Simulation summary

With PBEsol, we obtain for monoclinic ZrO2 in P21/c (-3% biaxial strain in the (001) plane) an energy relative to the unstrained cell of 26.56 meV/atom and a mean in-plane stress, positive in tension of -11.97 GPa. With GLLB-SC, we obtain for a two-dimensional crystal of Hf3S4Se2 a hole mass (harmonic mean over directions) of 0.264 m_e. Calculations on Pd3Sn2Sb2 in Cm with PET-OMat-S (machine-learned potential) (remark: without LO-TO splitting) yield a highest zone-center phonon frequency of 183 cm-1. Calculations on InGa3Se3S in P3m1 (+2% isotropic strain within the (0001) plane) with r²SCAN+rVV10 yield a hole mass (harmonic mean over directions) of 0.287 m_e, an energy relative to the unstrained cell of 6.918 meV/atom and a mean in-plane stress, positive in tension of 2.153 GPa. With PBE+U, we obtain for Ba6Ti5MnO18 in P3m1 a volume of 13.5 Å³/atom. With PET-OMat-S (machine-learned potential), we obtain for zinc-blende ZnSe in F-43m a volume of 23.6 Å³/atom. Experiment gives ZnSe (F-43m) a volume of 22.55 Å³/atom (diffraction). Calculations on CdZnSn2O6 in R3 (-0.75% isotropic strain within the (10-10) plane) with PBEsol (remark: doubtful) yield a hole mass (harmonic mean over directions) of 2.637 m_e. Calculations on Nb4ZrCN4 in R3m (at 7.5 GPa) with PBE yield a volume of 10.9 Å³/atom. Calculations on AgAu2In in F-43m with PBEsol (remark: without LO-TO splitting) yield a highest zone-center phonon frequency of 135 cm-1. With PBEsol, we obtain for K2AuBiI6 in Fm-3m a formation energy of -0.89 eV/atom. With PBE+SOC, we obtain for zinc-blende aluminum monophosphide a hole mass (harmonic mean over directions) of 0.348 m_e. With PET-MAD-S 1.6 (machine-learned potential), we obtain for PtSi (platinum monosilicide) in P6_3mc (remark: doubtful: it relaxed to a cell whose proportions differ from the given one's by over 8%) an energy relative to the Pnma structure of 312.0 meV/atom. Calculations on trigonal elemental selenium with LDA (remark: doubtful: it includes the strain energy of another functional's geometry) yield an energy relative to the P3121 structure of 0.02 meV/atom. With MACE-MPA-0 (machine-learned potential), we obtain for SnSiO4 in P-3m1 a volume of 22.3 Å³/atom. Calculations on CdSn3O4 in P4mm with rev-vdW-DF2 yield a hole mass (harmonic mean over directions) of 0.952 m_e. Calculations on a sheet of Hf2VSe6 (+0.5% biaxial strain in its plane) with PBE yield a work function of 5.53 eV.